DFT results

crystal, space group, system, theory, remark, result, measured
orthorhombic La₂S₃, Pnma, -, N12, -, energy of formation -2.1 eV per atom, "formation enthalpy -1184.1 kJ/mol, or -2.4545 eV/atom (rhomb, 298 K)"
A15 Nb₃Rh, -, -, r2SCAN, -, volume 17 Å³ per atom, volume 16.73 Å³/atom (diffraction)
trigonal ordered Mg₀.₂₅Zn₀.₇₅S, P3m1, -, MS1, -, energy of formation -1.0 eV per atom, -
tetragonal MgSc₃Mn₂, P4/mmm, -, HSE06, doubtful: it relaxed to a cell whose proportions differ from the given one's by over 8%, transverse speed of sound in a polycrystal 3.439 km/s; elastic Debye temperature 406.1 K, -
MgScPt, Cmcm, -, r2SCAN, without LO-TO splitting, top optical phonon 388 cm⁻¹, -
rhombohedral ordered Mg₀.₇₅Zn₀.₂₅S₀.₇₅Te₀.₂₅, R3m, -, TASK, -, mean electron mass 0.34 electron masses, -
trigonal Ta₂ZrMoP₄, P3m1, -, LDA, -, volume 16 Å³ per atom, -
monoclinic AsNS₂F₆, C2/m, at p = 1 GPa, HSE06+D3(BJ), -, theoretical band gap 3.3 eV, -
Ru2CuNi, Pmm2, -, r2SCAN, -, "density of states within about 0.2 eV of the Fermi level 0.885 states/eV per atom; mean Fermi velocity 3.598 10⁵ m/s; Drude plasma energy (mean over directions) 5.679 eV; resistivity times mean free path, ρλ (mean over directions) 6.760 10⁻¹⁶ Ω m²", -
trigonal LiIrTe₂, P3̄m1, -, r²SCANh, -, volume 22 Å³ per atom, -
ZrGe, Cmcm, -, MACE-MPA-0 (machine-learned potential), -, volume 19 Å³ per atom, -
rhombohedral Ge₃Pb₃C₂, R3m, -, MACE-MPA-0 (machine-learned potential), -, bulk modulus 41 GPa, -